Computed values

When NaCa2NpO6 (space group R3, no. 146) is calculated with r2SCAN + spin-orbit coupling, the r2SCAN gap with the coupling is 1.19 eV. We ran r²SCAN on InHfSbO6 (space group P-31c, no. 163) and found that its electron density of states mass is 0.33 m_e, its effective density of conduction states at 300 K is 4.8e+18 per cm³, its distance to the next conduction band is 1.35 eV, its hole mass is 4.6 m_e, its hole density of states mass is 17 m_e and its effective density of valence states at 300 K is 1.7e+21 per cm³. When GeMoTe6 (space group C2/m, no. 12) is calculated with r2SCAN+rVV10, the electrons per atom (filled shells, Ge 4s) is 1.6, the band centre from the Fermi level (filled shells, Ge 4s) is -8.69 eV, the electrons per atom (filled shells, Ge 4p) is 2.4, the electrons per atom (filled shells, Mo 4d) is 5.3, the band centre from the Fermi level (filled shells, Mo 4d) is -3.01 eV and the electrons per atom (filled shells, Te 5s) is 1.9. When Hf3Ni4Bi2Sb2 (space group I-42m, no. 121) is calculated with r²SCAN, the mean Bader charge (Hf) is 1.59 e, the mean Bader charge (Ni) is -0.78 e, the mean Bader charge (Bi) is -0.44 e and the mean Bader charge (Sb) is -0.39 e. When Hf2MnSi2 (space group P4/mbm, no. 127) is calculated with r²SCAN, the colour CIELAB (L*) is 74, the colour CIELAB (a*) is 3, the colour CIELAB (b*) is 3 and the colour CIELAB (C*) is 4. We ran r²SCAN on Ra2AcTaO6 (space group C2/m, no. 12) and found that its calculated band gap is 4.04 eV. When Ru3(CO)6Cl6·8H2O (space group P-1, no. 2) is calculated with r2SCAN+rVV10, the electrons per atom (filled shells, O 2p) is 4.7, the band centre from the valence band top (filled shells, O 2p) is -7.82 eV, the electrons per atom (filled shells, Cl 3p) is 5.5 and the band centre from the valence band top (filled shells, Cl 3p) is -4.11 eV. When CoPS (space group Pmn21) is calculated with r²SCAN, the gap slope with pressure is 4.8 meV/GPa, the calculated gap slope with log volume is -0.75 eV, the calculated least direct gap slope with log volume is -0.08 eV and the hydrostatic bulk modulus is 158 GPa. When silver orthovanadate (space group C2/c, no. 15) is calculated with r2SCAN shifted to the HSE06 gap, the refractive index at 589 nm (along a) is 2.46, the refractive index at 589 nm (along b) is 2.50 and the refractive index at 589 nm (perpendicular to the ab plane) is 2.60. We ran r2SCAN + spin-orbit coupling on KBaVF6 (space group P3m1, no. 156) and found that its orbital moments (spins along c, V) is -0.024 μB and its orbital moments (spins along a, V) is -0.038 μB. We ran r2SCAN+U on CoGe(BO3)2 (space group R-3) and found that its net moment is 0.30 μB/atom. When Ti2PtGa3 (space group P63/mmc) is calculated with r²SCAN, the calculated band gap is 0.00 eV. When Fe(CO3)(O2) (space group P1, no. 1) is calculated with r2SCAN+U+rVV10 shifted to the HSE06 gap, the refractive index at long wavelengths is 1.95, the electronic permittivity is 3.81, the refractive index at 589 nm is 2.06, the birefringence at long wavelengths is 0.364, the birefringence at 589 nm is 0.463 and the Abbe number is 9.0. When Tutton salt Tl2Cu(SO4)2·6H2O is calculated with r2SCAN+U, the volume is 10.9 Å³/atom. Experiment gives it a volume of 11.10 Å³/atom (diffraction). We ran r2SCAN+rVV10 on Ta2PtSe2S4 (space group C2/m, no. 12) and found that its field gradient Vzz (Ta) is 11.9 ×10²¹ V/m², its field gradient's asymmetry (Ta) is 0.97, its quadrupole coupling size (Ta) is 909 MHz, its highest NQR line (Ta) is 175 MHz, its field gradient Vzz (Se) is 14.1 ×10²¹ V/m² and its field gradient's asymmetry (Se) is 0.82. When Pd7InBi2 (space group I4/mmm) is calculated with r²SCAN, the plasma frequency is 4.30 eV, the rms Fermi velocity is 7.05 ×10⁵ m/s, the resistivity times mean free path is 20.4 ×10⁻¹⁶ Ω m², the lowest plasma frequency is 3.85 eV, the highest plasma frequency is 5.07 eV and the resistivity times mean free path along best axis is 15.5 ×10⁻¹⁶ Ω m².